Computed values

| Compound | Space group | System | Method | Computed min. direct gap [eV] | experiment |
|---|---|---|---|---|---|
| orthorhombic CaCdZn2O4 | Amm2 | +3% (010) biaxial strain | HSE | 2.185 | - |
| trigonal GaAlBN3 | P3m1 | under 8 GPa | GW (G0W0 from PBEsol) | 4.874 | - |
| hexagonal AlBN2 | P-6m2 | under 6 GPa | LDA (VWN) | 2.014 | - |
| cubic lithium oxide | Pn-3m | - | GW (G0W0 from PBE) | 5.102 | - |
| tetragonal ordered Ba0.5Sr0.5ZrO3 | P4/mmm | shear strain of +2.25% between the [100] and [001] directions | PBE0@PBE | 6.026 | - |
| trigonal barium antimonate | P-31m | at the lattice parameters of SrSb2O6 | PBEsol+D3(BJ) | 3.016 | - |
| trigonal TiSiC2 | P3m1 | - | GGA-PBE | 1.090 | - |
| rhombohedral ordered LiTa0.5Nb0.5O3 | R3 | - | GW (G0W0 from PBE) | 5.087 | - |
| In3AlP3As | Aem2 | +1% uniaxial strain along [010] | HSE06@PBE | 1.667 | - |
| rhombohedral sodium niobate | R3c | +2.4% (0001) biaxial strain | GLLB-SC | 4.877 | unstrained NaNbO3 (Pbcm): smallest direct gap = 4.45 eV (295 K, spectroscopic ellipsometry) |
| rhombohedral Mg6ZnS7 | R-3m | -2.25% (0001) biaxial strain | r²SCAN | 2.797 | - |
| In2Ga3YN6 | P3m1 | +0.75% biaxial strain in the (0001) plane | GGA-PBE | 0.607 | - |
| B1 zinc oxide | - | +1.6% (001) biaxial strain | HSE06@PBE | 3.631 | unstrained ZnO (P63mc): band gap = 3.37 eV (powder, 10 K, photoluminescence) |
| HfO2 | P42/nmc | +1.2% uniaxial strain along [001] | AM05 | 4.710 | unstrained HfO2 (monoclinic, P21/c): smallest direct gap = 5.61 eV (powder, 300 K, diffuse reflectance) |
| trigonal LuCuPI | P3m1 | - | HSE | 2.538 | - |
| trigonal InAl2Sb3 | P3m1 | - | LDA | 0.513 | - |
| rhombohedral ordered Sn0.5Ge2.5N4 | R-3m | - | HSE06@PBE | 2.778 | - |
| rutile-type beryllium fluoride | - | - | HSE06@PBE | 11.53 | - |
| TiSSe | - | 2D sheet, at the lattice parameters of SnSSe | HSE | 1.141 | - |
| trigonal lithium calcium silicate | P3121 | uniaxial strain ε = +1.2% along [0001] | HSE06@PBE | 6.853 | - |
| monoclinic HfSn3O8 | Pm | uniaxial strain ε = -0.8% along [100] | PBE0 | 4.700 | - |
| SnSi2O6 | C222 | - | HSE06@PBE | 5.163 | - |
| trigonal Ga5AlPAs5 | P3m1 | +1.5% axial strain along [1-100] at fixed cross-section | HSE06@PBE | 1.057 | - |
| rhombohedral LiBiCl6 | R-3 | uniaxial strain ε = +1% along [0001] | RPBE | 0.746 | - |